Computed values

Compound; Symmetry; System; Theory; Remark; Theoretical lowest direct bandgap [eV]; experiment
RbPb2Cl5; P21/c, No. 14; using the r2SCAN-rVV10 relaxed structure; HSE06; -; 4.73; band gap 4.83 eV (monoclinic)
ordered In0.5Al0.5P; I-42d, No. 122; structure from r2SCAN relaxation; G₀W₀@HSE06; -; 2.69; In0.5Al0.5P (alloy, F-43m): smallest direct gap 2.69 eV (film, 5 K)
Sr2PbO4-type Cd2SnO4; -; -; BEEF-vdW; -; 0.51; -
FeSi2; Cmce, No. 64; -; B3LYP; -; 1.82; smallest direct gap 0.87 eV (β, 77 K, optical measurements)
crocoite (PbCrO4); -; structure from r2SCAN relaxation; LC-ωPBE; -; 7.79; band gap 2.3 eV (monazite, monoclinic P21/n, optical absorption)
Pb2O3; P21/c; on the r2SCAN structure; LAK; -; 1.65; -
LiNiPO4; Pnma; -; HSE06+D3; D3 may have made this false; 5.70; optical gap 5.1 eV (powder, main absorption edge in diffuse reflectance)
β-GeS2; P21/c; -; revPBE+D3; -; 2.28; -
defect chalcopyrite CdIn2Te4; -; -; BEEF-vdW; -; 0.80; smallest direct gap 1.25 eV
AlH3; R-3c, No. 167; -; PBE+D3; -; 2.72; optical gap 3.72 eV (powder, UV-vis diffuse reflectance absorption edge)
Mg2GeSe4; Pnma; -; revTPSS; -; 1.77; band gap 2.02 eV (orthorhombic, single crystal)
Sr(NO3)2; Pa-3, No. 205; -; BLYP; -; 3.74; -
rock-salt SrO; Fm-3m; -; HSEsol; -; 4.75; smallest direct gap 5.79 eV (NaCl type, single crystal, 2 K, direct gap at X point)
LaPdBi; F-43m; -; HSE06; -; 0.90; -
Zn2MoO4(TeO3); P21, No. 4; structure from r2SCAN relaxation; G₀W₀@HSE06; -; 6.12; -
K2NiF4-type Sr2TiO4; -; -; revPBE; -; 2.16; -